| formula | symmetry | case | method | theoretical smallest direct gap [eV] | experimental value |
|---|---|---|---|---|---|
| LaY₅O₉ (lanthanum yttrium oxide) | Cm, no. 8 | +1.6% biaxial strain in the (001) plane | HSE06@PBE | 5.729 | - |
| lead zirconate | Pnma, no. 62 | - | HSE06@PBE | 3.841 | - |
| Ge3SiO8 | C2/m | +2.25% uniaxial strain along [100], other dimensions held | DFT (PBEsol) | 2.048 | - |
| rhombohedral bismuth ferrite | R3c, no. 161 | +1.2% biaxial strain in the (0001) plane | DFT (PBEsol) | 0.862 | - |
| rock-salt calcium sulfide | - | at 0.5 GPa | DFT (r2SCAN) | 3.623 | CaS (Fm-3m) at ambient pressure: smallest direct gap 5.3 eV |
| PbCsBrCl₂ perovskite | P4/mmm, no. 123 | +2.25% uniaxial strain along [001], other dimensions held | GW (G₀W₀@PBE) | 2.739 | unstrained PbCsBrCl2 (alloy, Pnma): band gap 2.88 eV |
| GeZrO3 | Pm-3m | - | vdW-DF-cx | 1.822 | - |
| GaAlSb₂ (gallium aluminum antimonide) | P3m1, no. 156 | +2% biaxial strain in the (11-20) plane, other dimensions held | r2SCAN+rVV10 | 0.299 | - |
| barium triselenide | P-42₁m, no. 113 | - | HSE06@PBE | 1.921 | smallest direct gap 1.7 eV (powder, optical absorption edge) |
| Ag₂TaNbO₆ (silver tantalum niobium oxide) | R3, no. 146 | - | DFT (PBEsol) | 1.710 | - |
| tetragonal calcium titanate | - | - | DFT (LDA) | 2.216 | CaTiO3 (orthorhombic perovskite, Pnma): smallest direct gap 3.5 eV (Gamma-Gamma, approximate) |
| TaGaCaSrO₆ | I-4, no. 82 | +2.4% biaxial strain in the (001) plane | PBE0@PBE | 6.769 | - |